r²SCAN+DMFT at 600 K with a fixed double counting, paramagnetic run on FeGa (space group R-3m), double counting: fixed, kelvin: 600 finished: paramagnet's gap by DMFT = 0.0 eV, paramagnet's largest lasting local moment along one axis by DMFT = 1.67 μB, largest instantaneous local moment along one axis by DMFT = 2.26 μB
RPBE run on antiperovskite InTi3N, (100)-oriented surface finished: adsorption energy of N by RPBE = -3.37 eV
DFT (r2SCAN) run on Y3Fe2Ga3O12 (space group Ia-3d) finished: largest atomic moment = 3.97 μB, magnetisation = 0.00 T, lead of parallel spins over the best other order = -15 meV per magnetic atom
the study of a defect (r²SCAN, against HSE06's band edges) run on Tm2S3 (space group P21/m), Pb on Tm's site finished: defect's formation energy in mid-gap, under the growth that favours it = 0.94 eV
DFT (r2SCAN) run on Mo2MnB2 (space group P4/mbm), (100) surface finished: surface energy = 3.18 J/m²
hybrid DFT (HSE06) run on 1:2 ordered perovskite barium calcium niobate finished: calculated least direct gap = 4.43 eV
hybrid DFT (HSE06) run on iron metagermanate clinopyroxene (space group C2/c, #15) finished: calculated least direct gap = 1.81 eV, density = 5.09 g/cm³, energy above competing phases = 1 meV/atom
DFT (r2SCAN) run on Nb2MnFe3 (space group P63/mmc), (10-10) surface finished: surface energy = 2.68 J/m²
r²SCAN, against HSE06's band edges run on AgPS (space group Pnma), interstitial Zn finished: defect's donor level, below the conduction-band bottom = 0.42 eV, defect's deepest level, from the nearer band edge = 0.42 eV
hybrid DFT (HSE06) run on AlGa3N4 (space group Pm, #6) finished: calculated band gap = 3.69 eV; vs experiment: AlGa3N4 (alloy, P63mc): band gap = 3.95 eV (film, 106 nm, 300 K, spectroscopic ellipsometry)
G0W0@r²SCAN, before the exciton run on InY3O6 (space group R-3, #148) finished: calculated band gap by G0W0, before the exciton = 5.71 eV
DFT (r2SCAN) run on OsNb (space group Pm-3m, #221), (221)-oriented surface finished: surface energy = 2.25 J/m²
r²SCAN+rVV10 run on LiAlGeSe4 (space group I-4) finished: formation energy = -0.83 eV per atom
the study of doping limits (r²SCAN, against HSE06's band edges) run on MoSrBa2O6 (space group P21/c, #14) finished: p-type doping limit above the valence-band top = 1.79 eV
DFT (r2SCAN) run on RuV2 (space group I4/mmm, #139) (remark: 49% if the elements aren't told apart) finished: share of the equilibrium shape on its main form of face = 34 %
DFT (r2SCAN) run on Y2S (space group P4/nmm, #129) finished: magnetic moment = 0.00 μB per atom
G0W0 with spin-orbit coupling run on Cs3SbI (space group C2/m, #12) finished: calculated band gap = 1.38 eV
r²SCANh run on monoclinic palladium diselenide finished: volume = 21.1 Å³ per atom; vs experiment: PdSe2 (Pbca): volume = 21.20 Å³/atom (diffraction)
DFT (r2SCAN) run on IrNdSi3 (space group I4mm, #107) finished: shear modulus = 70 GPa, Young's modulus = 179 GPa
derived from HSE06, and from the study of self-trapping (r²SCAN, with the carrier's self-interaction removed), with any spin-orbit correction run on Ba2ZrTiO6 (space group Fm-3m) finished: calculated band gap, with any spin-orbit shift, less the depth of the self-trapped hole's level = 2.71 eV
r²SCAN+D4 run on chalcopyrite cadmium silicon arsenide (space group I-42d, #122) finished: bulk modulus = 71 GPa
r²SCAN+rVV10 run on In2BeGeN4 (space group Pmn21, #31) finished: formation energy = -0.40 eV per atom
r²SCAN+rVV10 run on V2Ti (space group I4/mmm, #139) finished: formation energy = -0.01 eV per atom
DFT (r2SCAN) run on In3Pu (space group Pm-3m, #221) finished: formation energy = -0.43 eV per atom